Simulation summary

ilmenite-type lithium niobate(0001) surface in R-3, No. 148, 18.9 Å film by GGA-PBE -> calculated Eg (direct) 3.999 eV [measured: bulk LiNbO3 (R3c): smallest direct gap 4.3 eV (single crystal, 298 K, direct transition)]
bismuth telluride in R-3m, No. 166, two-dimensional (2D) nanosheet, 1 layer by LDA -> calculated Eg (direct) 1.252 eV [measured: bulk Bi2Te3 (R-3m): smallest direct gap 0.18 eV]
GaAl2P2N(1 0 0) surface in Imm2, No. 44, 5.4 Å film by GGA-PBEsol -> calculated Eg (direct) 0.411 eV
wurtzite ZnSe in P63mc, (10-10) surface, 10.5 Å film by HSE06+D3(BJ) -> calculated Eg (direct) 2.698 eV [measured: bulk ZnSe (wurtzite, P63mc): band gap 2.8 eV (300 K, direct)]
ordered InSe0.5S0.5 in P-3m1, No. 164, two-dimensional (2D) nanosheet, 2 layers by HSE06@PBE -> calculated Eg (direct) 1.901 eV
ordered PbTe0.5S0.5(11-20) surface in R-3m, No. 166, 8.7 Å film by HSEsol -> calculated Eg (direct) 1.660 eV
CSi2N4 in P21/m, (010) surface, 6.9 Å film by HSE06@PBE -> calculated Eg (direct) 2.177 eV
Ti2Ni2GeSi(1 0 0) surface in Pmn2_1, No. 31, 3.6 Å film by LDA -> calculated Eg (direct) 0.154 eV
hexagonal-diamond Ge in P63/mmc, (10-10) surface, 13.9 Å film, hydrogen-capped by HSE -> calculated Eg (direct) 1.256 eV
AlNO4(1 0 0) surface in P2_1, No. 4, 7.8 Å film by PBE0@PBE -> calculated Eg (direct) 5.021 eV
indium monoselenide in R3m, No. 160 by PBE+D3(BJ) -> calculated Eg (direct) 0.321 eV [measured: smallest direct gap 1.35 eV (rhombohedral)]
Ge2SSe in Pmc21, sheet, 2 layers by HSE06@PBE -> calculated Eg (direct) 1.890 eV [measured: bulk Ge2SSe (alloy, Pnma): smallest direct gap 1.38 eV (polarised absorption and photoreflectance)]
yttrium tantalate(1 0 0) surface in P2_1, No. 4, 5.1 Å film by HSE06@PBE -> calculated Eg (direct) 4.821 eV [measured: bulk YTaO4 (C2/c): band gap 5.0 eV (transmittance)]
ordered W0.5Mo0.5Se2 in C2/m, No. 12, two-dimensional (2D) nanosheet, 2 layers by HSE06@PBE -> calculated Eg (direct) 1.819 eV [measured: bulk W0.5Mo0.5Se2 (alloy, P63/mmc): smallest direct gap 1.56 eV (optical absorption at room temperature)]
YSc3InN5 in Imm2, No. 44 by GGA-PBEsol -> calculated Eg (direct) 0.597 eV
Al4GeO8 in C2/m, (001) surface, 7.6 Å film by GGA-PBEsol -> calculated Eg (direct) 1.860 eV
Si2N2O in Cmc21, (010) surface, 11.0 Å film by HSE -> calculated Eg (direct) 4.737 eV
Mg2ZnO3(10-10) surface in P-3m1, No. 164, 5.2 Å film by HSE -> calculated Eg (direct) 2.719 eV
Mg2CdO3(0 1 0) surface in Immm, No. 71, 4.5 Å film by GGA-PBE -> calculated Eg (direct) 1.661 eV
WSSe in P-3m1, No. 164, two-dimensional (2D) nanosheet, 4 layers by optB88-vdW -> calculated Eg (direct) 1.758 eV [measured: WSSe (alloy, P63/mmc): optical gap 1.77 eV (1 layer, micro-photoluminescence peak)]
tin dioxide, (001)-oriented slab, about 8 Å thick, with S for the outermost O by GGA-PBE -> calculated Eg (direct) 0.865 eV
Li4CdP2(11-20) surface in R-3m, No. 166, 10.9 Å film by BLYP -> calculated Eg (direct) 0.964 eV
monoclinic gallium(III) selenide by HSE06@PBE -> calculated Eg (direct) 1.950 eV [measured: band gap 2.28 eV (optical absorption edge)]
Al2SeS in Pmn21, (100) surface, 11.2 Å film by PBE0@PBE -> calculated Eg (direct) 2.610 eV